DFT results

cadmium silicon phosphide (#122) / GGA-PBEsol / volume: 20.9 Å³ per atom
In2O3 (C2/m) / r2SCAN+D4 / volume: 12.2 Å³ per atom [measured: In2O3 (R-3c): volume = 12.61 Å³/atom (diffraction)]
In3Ga2P5 (R3m), +1.5% uniaxial strain along [11-20] / GGA-PBEsol / volume: 23.4 Å³ per atom
Co₃Pt₂Mn₂ (#139) / PET-OMat-S (machine-learned potential) / volume: 12.2 Å³ per atom
H₂NbBiO₆ (#148) / SevenNet-l3i5 (machine-learned potential) / volume: 10.0 Å³ per atom
Sr₂NiAl₃O₈ (#4) / PBE+U / volume: 14.3 Å³ per atom
LiBiTi₂O₆ (#146) / SevenNet-0 (machine-learned potential) / volume: 11.8 Å³ per atom
ordered Cd₀.₅Zn₀.₅O (#156), (0001)-plane biaxial strain: -0.5% / PBE+D3(BJ) / volume: 14.1 Å³ per atom